Simulation summary

compound, space group, system, theory, remark, result, expt.
α-SnO, -, -, PBE+D3(BJ), -, volume 17.5 Å³/atom, volume = 17.48 Å³/atom (diffraction)
Hg2ZnS2Se, P3m1, "(11-20) surface, 8.3 Å film", HSE06, -, calculated band gap 1.81 eV, -
ordered TiCoSb₀.₂₅As₀.₇₅, "P4̄3m, cubic", "Ta substitutional on Ti (site 1 of 2), 1 out of 8", r²SCAN+SOC, doubtful: it includes the strain energy of another functional's geometry, substitution energy 1.68 eV, -
GaAs, -, -, PBE, -, volume 24.0 Å³/atom, volume = 22.59 Å³/atom (diffraction)
ordered Na₀.₇₅Li₀.₂₅Cl, "Pm3̄m, cubic", -, r2SCAN, -, volume 20.6 Å³/atom, -
TiSi₄C₅, "R3m, rhombohedral", -, r2SCAN, -, lattice constant a 3.116 Å; lattice constant c 38.78 Å, -
VNbC₂(110) surface, "P4/mmm, tetragonal", 8.7 Å thick, PBEsol, -, calculated band gap 0.00 eV, -
MoSSe, "P6̄m2, hexagonal", "Sb substitutional on Mo (next to 6 S), 1 out of 8", PBE+D3(BJ), -, substitution energy 4.68 eV, -
GeSi₂(001) surface, "C2/m, monoclinic", 4.5 Å layer with hydrogen surface passivation, PBE, -, electron affinity 3.32 eV, -
Sc₃SN₂, "Immm, orthorhombic", -, MACE-MPA-0 (machine-learned potential), -, transverse speed of sound in a polycrystal 5.077 km/s; elastic Debye temperature 705.3 K, -
calcite-type InBO₃, -, -, PBE0, -, calculated widest gap near the Fermi level 5.447 eV; calculated gap between filled and empty levels 5.447 eV, "band gap = 5.3 eV (calcite type, powder)"
Tl2O, R-3m, -, r²SCAN+rVV10, -, hole mass (harmonic mean over directions) 0.203 m_e, -
Ag₂ZnSiO₄, "Pc, monoclinic", -, PBEsol, -, volume 12.8 Å³/atom, volume = 12.98 Å³/atom (diffraction)
GeC, "Cm, monoclinic", "Al substitutional on Ge (site 5 of 5), 1 out of 15", AM05, doubtful: it includes the strain energy of another functional's geometry, substitution energy 0.27 eV, -
hcp Zn, P63/mmc, "(11-20) surface, 9.2 Å film", LDA, -, work function 4.42 eV, Zn (P63/mmc): work function = 4.24 eV (clean surface in vacuum)
BaSr4O5, Immm, -, MACE-MPA-0+D3(BJ) (machine-learned potential), -, shear modulus (Hill average) 54.12 GPa; Young's modulus (Hill average) 134.4 GPa; Poisson's ratio (Hill average) 0.242; longitudinal speed of sound in a polycrystal 5.500 km/s; transverse speed of sound in a polycrystal 3.209 km/s; elastic Debye temperature 404.8 K, -
MgZn2Se3, Imm2, "(010) surface, 18.3 Å film", PBEsol, -, electron affinity 4.16 eV, -
Ba₂Bi₂O₂Se₃, "C2/m, monoclinic", -, PBE, doubtful: it includes the strain energy of another functional's geometry, energy of formation -1.58 eV/atom, -
ordered Ga₀.₆Al₀.₄As(100) surface, "Imm2, orthorhombic", 4.1 Å thick, HSE06@PBE, -, calculated band gap 2.38 eV, "Ga0.6Al0.4As (alloy, F-43m): band gap = 1.92 eV (film, 296 K, band-edge photoluminescence peak energy, composition by AES)"
anti-K2NiF4-type Ca₄P₂O(100) surface, -, 4.5 Å thick, PBEsol, -, mean distance to the nearest neighbour 2.519 Å; distance between the film's outermost nuclei 2.442 Å; shortest distance between two atoms 2.229 Å, -
VPt3, Pm-3m, "(111) surface, 8.9 Å film", BLYP, -, net moment 0.24 μB/atom, -
ordered NiAs₀.₅Sb₀.₅, "P6̄m2, hexagonal", "neutral As self-interstitial, 32-atom supercell, elemental reference states", r2SCAN, doubtful: it includes the strain energy of another functional's geometry, defect formation energy 3.70 eV, -
SrAl₂Si₂, "P3̄m1, trigonal", "Ga substitutional on Al, 1 out of 12", PET-OMat-S (machine-learned potential), -, substitution energy 0.19 eV, -
ordered SnSe₀.₆₂₅S₀.₃₇₅, "Cm, monoclinic", -, MACE-MPA-0 (machine-learned potential), doubtful: it includes the strain energy of another functional's geometry, energy of mixing from SnS and SnSe in the Pnma structure 3.126 meV/atom, -
CdHg₂Te₃, "P3m1, trigonal", "Bi substitutional on Te (next to 1 Cd and 3 Hg), 1 out of 12", PBEsol, doubtful, net spin moment of the cell 0.001 μB; largest spin moment on one atom 0.000 μB, -
Ba₂ScSbO₆, "P4/mmm, tetragonal", -, HSE06, -, calculated widest gap near the Fermi level 1.774 eV; calculated gap between filled and empty levels 1.774 eV, "Ba2ScSbO6 (Fm-3m): band gap = 4.2 eV (powder, diffuse reflectance)"
YAl2, Fd-3m, "Si substituting for Al, 1 in 16", LDA, -, substitution energy -0.11 eV, -
LuSc2N3, C2/m, "Ba substituting for Lu, 1 in 5", SCAN, "doubtful: the moment doesn't fit the electron count, so bands are partly filled on this k-mesh", net spin moment of the cell 0.778 μB; largest spin moment on one atom 0.215 μB, -
WMoSe4, Pmma, "sheet, 2 layers", PET-OMAD-S+D3(BJ) (machine-learned potential), -, cleavage energy 0.92 J/m2, -
Mg₄P₂Se, "P4/mmm, tetragonal", -, LDA, -, lattice constant a 5.271 Å; lattice constant c 5.185 Å, -
CSi₄(010) surface, "C2/m, monoclinic", 3.5 Å thick, PBEsol, -, surface energy 0.88 J/m2, -
ordered AgAl₀.₅In₀.₅Te₂, "C2, monoclinic", -, PET-OMat-S (machine-learned potential), -, energy of mixing from AgInTe2 and AgAlTe2 in the I-42d structure -0.342 meV/atom, -